According to PBE+D3(BJ), a nanosheet of HfSeTe (space group P3m1) (4-layer slab) (remark: doubtful) has an E_vac − EF of 4.87 eV. According to HSE06+D3(BJ), the V_Al^{×} defect in AlGa2P3 (space group I-4m2) (periodic cell with 30 atoms) (remark: doubtful: the moment doesn't fit the electron count, so bands are partly filled on this k-mesh) has a computed max. energy gap near EF of 1.446 eV, a computed gap between the highest occupied and lowest unoccupied levels of 0.000 eV, a net spin magnetic moment per cell of 2.75 μB and a highest spin moment of any atom of 0.256 μB. At the r²SCAN level, a neutral O vacancy (next to 2 Hf) in Hf3ZrO8 (space group I-42m) (24-atom cell, from the pure elements) (remark: doubtful: it includes the strain energy of another functional's geometry) shows an E_form of 6.71 eV. At the MACE-MPA-0+D3(BJ) (machine-learned potential) level, Mg6SiSnGe (space group Imm2) shows a formation enthalpy of -0.19 eV per atom. According to GGA-PBEsol, a L21 Co2FeAl(110) slab (film thickness 8.0 Å) has a nearest-neighbor distance averaged over all atoms of 2.377 Å, a vertical distance between the film's topmost and bottommost nuclei of 6.216 Å and a shortest interatomic contact of 2.350 Å. According to PET-OMat-S (machine-learned potential), Zr5C2N3 (space group R-3m) has a shear modulus (VRH average) of 144.5 GPa, an isotropic Young's modulus in the Voigt–Reuss–Hill (VRH) scheme of 358.3 GPa, a C11 of 419.1 GPa, a C12 of 130.0 GPa, a C13 of 141.8 GPa and a C33 of 397.6 GPa. According to GGA-PBE, a hexagonal GdH3O3(0001) slab (film thickness 3.6 Å) has a surface formation energy of 0.18 J/m2. At the HSE06 level, Bi5SbTe6 (space group P3m1) shows a computed gap between the highest occupied and lowest unoccupied levels of 0.069 eV. According to GGA-PBEsol, Li2GeO3 (space group Cmc2_1) has a V/N of 10.6 Å³ per atom. Experimentally, it has a volume of 10.66 Å³/atom (diffraction). According to GGA-PBEsol, KBi2 (space group I4_1/amd) has a unit-cell parameter a of 6.499 Å, a lattice constant c of 9.939 Å, a mass density of 7.231 g cm⁻³, a nearest-neighbor distance averaged over all atoms of 3.446 Å and an average distance from K to its 16 nearest neighbors of 3.959 Å. According to LDA, ZrTi2N3 (space group Immm) (remark: doubtful: it includes the strain energy of another functional's geometry) has a formation enthalpy of -2.19 eV per atom. According to GGA-PBE, the (11-20) surface of BeZnSTe (space group R3m) (7.8 Å film) has a computed bandgap of 1.97 eV. At the HSE06@PBE level, the (11-20) surface of wurtzite ZnTe (space group P63mc) (8.7 Å film) shows an electron affinity (EA) of 3.08 eV. As measured, ZnTe (zincblende, F-43m) has an electron affinity of 3.53 eV. According to GGA-PBEsol, the (100) surface of Sr2TiSnO6 (space group I4/m) (5.6 Å film) has an electron affinity (EA) of 2.44 eV. According to PBE+D3(BJ), the Se_S^{×} defect in Hf2SSe2Te (space group Pm) (relative to the pure elements, supercell of 24 atoms) has an E_form of 0.52 eV. According to LDA, a nanosheet of HfSSe (space group P3m1) (3-layer slab) has a computed bandgap of 0.46 eV.